1. delafossite CuInO2 (space group R-3m), +3% shear strain between [1-100] and [11-20]: HSE average electron effective mass 0.46 m₀
2. trigonal AsS$_2$ (space group P$\bar{3}$m1): rev-vdW-DF2 bulk modulus B$_0$ 39 GPa
3. triclinic MnAu$_2$Ag$_6$ (space group P$\bar{1}$): GGA-PBEsol speed of sound (longitudinal, polycrystalline) 3.801 km/s, S-wave velocity of the polycrystalline material 1.715 km/s, Θ$_D$ (elastic) 226.3 K
4. trigonal IrCo$_4$Ni$_3$ (space group P3m1): PET-OMat-S (machine-learned potential) bulk modulus B$_0$ 212 GPa
5. orthorhombic Mn$_2$CoSi$_3$ (space group Cmmm), uniaxially strained by +1.5% along [100]: GGA-PBEsol volume 13.1 Å³/atom
6. tetragonal MnFeNi$_6$ (space group P4/mmm), P = 2 GPa: GGA-PBEsol density of states within about 0.4 eV of the Fermi energy 0.924 states/eV per atom, spin polarization near the Fermi level -15.01 %, largest on-site spin moment 3.155 Bohr magnetons
7. monoclinic In$_2$Al$_4$N$_3$P$_3$ (space group Cm): r²SCAN volume 16.5 Å³/atom
8. B2 IrAl, uniaxially strained by +1% along [110]: r²SCAN (remark: doubtful) density of states within about 0.2 eV of the Fermi energy 0.273 states/eV per atom, average electron speed at the Fermi level 4.444 10⁵ m/s
9. Sr2TeSe2 (space group I4/mmm), at 1 GPa: rMS-RPBEl volume 31.4 Å³/atom
10. orthorhombic MoRu$_5$ (space group Cmmm): r²SCAN unit cell dimension a 3.811 Å, b lattice parameter 11.51 Å, c lattice constant 3.810 Å, ρ 11.95 g cm⁻³, avg. NN distance r$_{NN}$ 2.676 Å, minimum first-shell distance around Ru 2.663 Å
11. monoclinic Hf$_2$S$_2$SeTe (space group Pm): r²SCAN+rVV10 (remark: doubtful: the gap is so narrow that the bands may be inverted) average electron effective mass 1.18 m₀
12. monoclinic Sr$_2$ZrSnO$_6$ (space group C2/m): r²SCAN volume 13.6 Å³/atom
13. orthorhombic CaB$_2$Se$_4$ (space group Cccm): r²SCAN enthalpy of formation -0.77 eV per atom
14. triclinic C$_{18}$H$_{14}$O$_2$S$_2$ (space group P$\bar{1}$), P = 1 GPa: r²SCAN+D3(BJ) longest center-to-vertex distance in the S coordination polyhedron 1.732 Å, dilatation ΔV/V -6.360 %
15. rhombohedral YAlCO (space group R$\bar{3}$m), uniaxially strained by -1.6% along [11$\bar{2}$0]: GGA-PBEsol volume 13.1 Å³/atom
16. SrMnSn3 (space group Pm-3m): HSE (remark: not the ground state) volume 29.0 Å³/atom
17. rhombohedral CdMoF$_6$ (space group R$\bar{3}$), (0001) plane strained biaxially by +1.6%: r²SCAN+rVV10 largest on-site spin moment 1.278 Bohr magnetons, strain energy E$_s$ 0.687 meV atom⁻¹, mean in-plane normal stress in the tension-positive convention 0.466 GPa
18. trigonal Zn$_5$HgSe$_3$Te$_3$ (space group P3m1), cell parameters taken from Cd$_5$HgSe$_3$Te$_3$: HSE computed minimum direct energy gap 0.681 eV
19. face-centered tetragonal In: MN15-L computed band gap 0.00 eV [measured: band gap = 0 eV (a metal, no gap)]
20. double perovskite Ba$_2$CuOsO$_6$, -4.5% biaxial strain in (001), no Poisson relaxation: r²SCAN density of states within about 0.2 eV of the Fermi energy 0.566 states/eV per atom, spin polarization near the Fermi level 62.74 %, largest on-site spin moment 1.060 Bohr magnetons
21. monoclinic Cu$_2$Ga$_2$S$_3$Te (space group C2): MACE-MPA-0 (machine-learned potential) volume 21.3 Å³/atom
22. Y4SeTe2 (space group R-3m): r²SCAN volume 29.1 Å³/atom
23. Sn3Cd2S5 (space group R3m): vdW-DF-C09 average electron effective mass 0.26 m₀
24. Co3Ag3Sn2 (space group P-4m2): r²SCAN magnetic moment 0.62 Bohr magnetons per atom